WMoO6 (space group P4mm) was studied in PET-MAD-S 1.6 (machine-learned potential) (remark: without LO-TO splitting), where its highest zone-center phonon frequency equals 992 cm⁻¹.

Within rev-vdW-DF2, rock salt LaSe (remark: without LO-TO splitting) is found to have a highest zone-center phonon frequency of 182 cm⁻¹.

Within MACE-MPA-0 (machine-learned potential), CsScOS (space group Pmm2) (remark: without LO-TO splitting) is found to have a highest zone-center phonon frequency of 372 cm⁻¹.

AlBNP (space group P3m1) (under biaxial strain of -2% in the (0001) plane) was studied in GGA-PBE (remark: without LO-TO splitting), where its highest zone-center phonon frequency equals 845 cm⁻¹.

Experiment gives AlSb (F-43m) a highest zone-centre phonon of 319 cm⁻¹ (infrared reststrahlen reflectivity). AlSb (space group Pa3̄) was studied in PET-OMat-S (machine-learned potential) (remark: without LO-TO splitting), where its highest zone-center phonon frequency equals 290 cm⁻¹.

When La2O3 (P-3m1) is measured, the highest zone-centre phonon is 408 cm⁻¹ (single crystal, Raman spectroscopy). hexagonal La2O3 (space group P-3m1) was studied in r2SCAN+D4 (remark: without LO-TO splitting), where its highest zone-center phonon frequency equals 445 cm⁻¹.

Within PET-MAD-S 1.6 (machine-learned potential), Co₂GaAl (space group P4/mmm) (under biaxial strain of +0.8% in the (100) plane) (remark: without LO-TO splitting) is found to have a highest zone-center phonon frequency of 379 cm⁻¹.

Within PBE+U, TiNF (space group F4̄3m) (remark: without LO-TO splitting) is found to have a highest zone-center phonon frequency of 509 cm⁻¹.

ScGaN₂ (space group P4/mmm) (in the ScAlN₂ lattice) was studied in PET-MAD-S 1.6 (machine-learned potential) (remark: without LO-TO splitting), where its highest zone-center phonon frequency equals 632 cm⁻¹.

Within EAM (force field), FePtNi6 (space group Pmm2) (remark: without LO-TO splitting) is found to have a highest zone-center phonon frequency of 307 cm⁻¹.

Within GFN1-xTB (tight binding), Si₅CGe₄ (space group Imm2) (under biaxial strain of +0.5% in the (001) plane) (remark: without LO-TO splitting) is found to have a highest zone-center phonon frequency of 600 cm⁻¹.

Ta3Al5 (space group Pmmm) was studied in PET-OMAD-S (machine-learned potential) (remark: without LO-TO splitting), where its highest zone-center phonon frequency equals 357 cm⁻¹.